Calculated properties

Formula; Symmetry; System; Functional; Remark; Result; measured
CuAu-type IrNb; -; biaxial ε∥ = -2.4%, (100) plane; r²SCAN; -; "near-Fermi-level density of states (DOS, window half-width ≈ 0.2 eV) 0.760 states/eV per atom; average vF 6.450 10⁵ m/s; average in-plane stress (tensile positive) -13.14 GPa"; -
Cs2SnPbSe6; P1; +2% biaxial strain in the (001) plane; r²SCAN; -; average volume per atom 37.4 Å^3/atom; -
intermetallic NbRh; P2/m; -; LDA; -; near-Fermi-level density of states (DOS, window half-width ≈ 0.2 eV) 1.023 states/eV per atom; -
C3H12AlN; R3m; +1.2% biaxial strain in the (11-20) plane; HSE06+D3; -; "calculated Eg^dir 6.798 eV; directionally averaged hole effective mass (harmonic mean) 3.487 mₑ; strain energy -0.045 meV per atom; average in-plane stress (tensile positive) 0.113 GPa"; -
calcium lanthanum lead oxide CaLa₂PbO₆; R-3; -; MACE-MPA-0 (machine-learned potential); -; average volume per atom 16.0 Å^3/atom; -
intermetallic NbCo₆Cu₅; Cmmm; -; r²SCAN; doubtful: it relaxed to a cell whose proportions differ from the given one's by over 8%; "near-Fermi-level density of states (DOS, window half-width ≈ 0.4 eV) 0.674 states/eV per atom; degree of spin polarisation around EF -40.00 %; Hill-averaged shear modulus GH 52.77 GPa; Hill-averaged Young's modulus 143.8 GPa; maximum site-projected spin moment 1.818 μ_B; Poisson's ratio (Hill) 0.363"; -
lanthanum aluminum selenide LaAlSe₂; Cm; P = 3 GPa; SCAN+rVV10; -; median photon energy hν for optical transitions 3.130 eV; -
Pb2ZnS3; Immm; -; r²SCAN; -; "volumetric mass density 6.887 g/cc; mean nearest-neighbour (NN) spacing 2.681 Å; unit-cell edge length a 3.875 Å; lattice constant b 5.855 Å; lattice parameter c 12.24 Å; ⟨dNN⟩ (Zn site, 6-fold coordination) 2.674 Å"; -
Cr₃Se₂Te₂; C2/m; -; HSE; -; maximum site-projected spin moment 3.726 μ_B; -
CsTl2NbS4; I-42m; -; AK13; -; calculated Eg^dir 3.051 eV; -
intermetallic PdIn₃Bi₃; I4mm; -; GGA-PBEsol; -; average volume per atom 25.5 Å^3/atom; -
Al₂InPo₄Tl; P4/mcc; -; AM05; -; calculated electronic band gap 0.00 eV; -
intermetallic Rb₂KAu₃Bi₂; R-3m; -; WC; -; calculated Eg^dir 1.158 eV; -
L12 AgPt₃; -; uniaxial [111] strain of +2.25%, laterally clamped; WC; -; "near-Fermi-level density of states (DOS, window half-width ≈ 0.2 eV) 0.974 states/eV per atom; average vF 4.007 10⁵ m/s"; -
Be₂HgSSe₂; Cmc2₁; -; GGA-PBEsol; -; directionally averaged hole effective mass (harmonic mean) 0.412 mₑ; -
HNaSeZn; R-3m; -; r²SCAN; -; electron effective mass 0.21 mₑ; -
scandium digermanide (ScGe₂); C2/m; -; HSE; -; calculated electronic band gap 0.00 eV; ScGe2 (ZrSi2 type): band gap = 0 eV (a metal, no gap)
chromium boride CrB₃; R-3m; -; r²SCAN; -; "volumetric mass density 4.740 g/cc; mean nearest-neighbour (NN) spacing 1.803 Å; unit-cell edge length a 2.916 Å; lattice parameter c 24.09 Å; ⟨dNN⟩ (Cr site, 10-fold coordination) 2.184 Å"; -
Ga₃O₁₄SbSi₂Sr₃; P321; -; HSE; -; "calculated Eg^dir 5.578 eV; median photon energy hν for optical transitions 12.61 eV"; -
ordered ZrAuAl₀.₂₅Ga₀.₇₅; P-43m; under uniaxial strain of +3% in the [001] direction; PET-OMat-S (machine-learned potential); -; "strain energy 5.688 meV per atom; uniaxial stress (+ tensile, − compressive) 2.846 GPa"; -
intermetallic Co₇Ni₂Cu; P3m1; P = 8 GPa; GGA-PBEsol; -; total magnetic moment per atom 1.20 μB/atom; -
intermetallic NbPt₃; Pm-3m; under uniaxial strain of -1.5% in the [001] direction; MACE-MPA-0 (machine-learned potential); -; average volume per atom 15.9 Å^3/atom; unstrained NbPt3 (P21/m): volume = 15.35 Å³/atom (diffraction)
BiFS; P3m1; -; r2SCAN+D3(BJ); doubtful; lattice parameter c 4.332 Å; -
ordered AuCNTe₀.₅Se₀.₅; P3m1; -; SCAN0; -; calculated electronic band gap 0.79 eV; -